| formula | space group | case | functional | remark | result | experimental value |
|---|---|---|---|---|---|---|
| AgInCl4 | C2/m | - | PBE+D3(BJ) | doubtful | orientationally averaged effective hole mass (harmonic average) 2.560 m_0 | - |
| PdInSn | P3m1 | - | PBE | - | average DOS within approximately ±0.2 eV of the Fermi level 0.374 states/eV per atom; average band velocity magnitude at EF 8.188 10⁵ m/s | - |
| Ba2OS | R-3m | +2% biaxial strain in the (0001) plane | PBEsol | - | strain energy 5.641 meV per atom; mean in-plane stress (negative in compression) 1.825 GPa | - |
| LiAgF2 | Cm | -2.4% [100] uniaxial strain | PBEsol | - | cell parameter a 10.32 Å; unit-cell edge length b 2.861 Å; cell length c 10.13 Å; ρ 5.540 g/cc; average nearest-neighbor distance ⟨dNN⟩ 2.041 Å; minimum first-shell coordination distance d_min of F 1.905 Å | - |
| In2GaP2As | P3m1 | - | PBEsol | - | theoretical E_gap 0.35 eV | - |
| LuFe6Ge3Si3 | P-6m2 | without spin polarization | PBEsol | - | cell parameter a 4.964 Å; cell length c 7.647 Å; ρ 8.266 g/cc; average nearest-neighbor distance ⟨dNN⟩ 2.393 Å | - |
| LiInTe2 | P4/mmm | - | PBEsol | - | volume per atom 26.2 Å^3/atom | - |
| w-boron nitride | P6_3mc | +1% [0001] uniaxial strain | PBE | - | theoretical lowest direct bandgap 8.286 eV | BN (hexagonal (layered), P63/mmc): smallest direct gap = 6.42 eV (film, 300 K, photocurrent excitation spectroscopy) |
| ZrPtS4 | P2/c | - | PBE+D3(BJ) | - | lowest optical phonon frequency at Γ (imaginary shown as negative) -41.72 cm-1 | - |
| MnFeCoNi5 | Pmm2 | - | PBEsol | - | volume per atom 10.7 Å^3/atom | - |
| CdPbO2 | P4mm | - | r2SCAN+rVV10 | doubtful | orientationally averaged effective hole mass (harmonic average) 0.692 m_0 | - |
| Nb2TiVO8 | Pmmm | - | PET-OMat-S (machine-learned potential) | - | volume per atom 11.6 Å^3/atom | - |
| Co2PdNi3 | P3m1 | ε_biax = -1.5% in the (0001) plane | PBEsol | - | volume per atom 11.0 Å^3/atom | - |
| Zn4Se2TeS | Amm2 | - | Stillinger-Weber (force field) | - | volume per atom 23.6 Å^3/atom | - |
| Zr5Ge3 | P6_3/mcm | +1% [0001] uniaxial strain | PBEsol | doubtful | strain energy 1.262 meV per atom | - |
| Mg3ZnO4 | R3m | - | rigid-ion Morse (force field) | - | volume per atom 9.5 Å^3/atom | - |
| In2Ga3AlN6 | P3m1 | ε_biax = -1.6% in the (11-20) plane | PET-MAD-S 1.6 (machine-learned potential) | - | strain energy 6.762 meV per atom; mean in-plane stress (negative in compression) -5.390 GPa | - |
| KCuH2O2 | C2 | - | PBEsol | - | theoretical lowest direct bandgap 2.421 eV | - |
| Ba2SnTiO6 | Fm-3m | -1% [001] uniaxial strain | PBEsol | - | strain energy 1.112 meV per atom; applied uniaxial stress (σ > 0 for tension) -2.534 GPa | - |
| θ-Al2Cu | I4/mcm | 3 GPa | PBEsol | - | relative change in volume ΔV/V0 -2.584 % | - |
| NaCl-type indium(III) arsenide | - | +0.8% [110] uniaxial strain | PET-MAD-S 1.6 (machine-learned potential) | - | strain energy 0.285 meV per atom; applied uniaxial stress (σ > 0 for tension) 0.490 GPa | - |
| Co | Fm-3m | - | SevenNet-l3i5 (machine-learned potential) | - | Hill shear modulus 63.02 GPa; modulus of elasticity (Hill average) 156.1 GPa; c11 131.9 GPa; c12 83.32 GPa; c44 116.8 GPa; polycrystalline Poisson's ratio ν (Hill average) 0.238 | Young's modulus = 199.7 GPa (β (fcc), 298 K), C11 = 225 GPa (298 K), C12 = 160 GPa (298 K), C44 = 92 GPa (298 K), Poisson's ratio = 0.337 (β (fcc), 298 K); Co (P63/mmc): shear modulus = 75 GPa |
| BiSbSe3 | - | sheet | PBE | - | ionisation energy 5.47 eV | - |
| WVS2Se2 | P3m1 | +2% biaxial strain in the (0001) plane | PBE+rVV10L | - | average DOS within approximately ±0.2 eV of the Fermi level 0.261 states/eV per atom; electron spin polarization in an energy window around EF -55.21 %; maximum local spin moment 0.785 Bohr magnetons | - |
| Zr2NbN3 | P-3m1 | - | PBE | doubtful: it includes the strain energy of another functional's geometry | ΔEf -1.50 eV per atom | - |
| VAl5 | R-3c | ε_biax = +1% in the (0001) plane | PBEsol | - | average DOS within approximately ±0.4 eV of the Fermi level 0.383 states/eV per atom | - |
| TaNb3 | Fm-3m | - | r2SCAN | - | volume per atom 18.2 Å^3/atom | - |
| Ag2Au3Cl4Br | R3m | - | PBE | - | ΔEf -0.12 eV per atom | - |
| Hf2Se3Te | P21/m | - | PBE+D3(BJ) | - | volume per atom 25.5 Å^3/atom | - |
| Al4ZrC4 | P-3m1 | 8 GPa | r2SCAN | - | cell parameter a 3.297 Å; cell length c 21.68 Å; ρ 4.022 g/cc; average nearest-neighbor distance ⟨dNN⟩ 2.014 Å; minimum first-shell coordination distance d_min of Al 1.890 Å; longest Al bond length in the first coordination shell 2.147 Å | Al4ZrC4 (P-3m1) at ambient pressure: a = 3.325, c = 21.972 Å (X-ray powder diffraction) |
| Mo4SSe4Te3 | P3m1 | ε_biax = +1% in the (0001) plane | r2SCAN+rVV10 | - | strain energy 2.653 meV per atom; mean in-plane stress (negative in compression) 1.883 GPa | - |
| NbPtS4 | - | sheet, under an in-plane biaxial strain of +4.8% | PBE | - | work function 5.57 eV | - |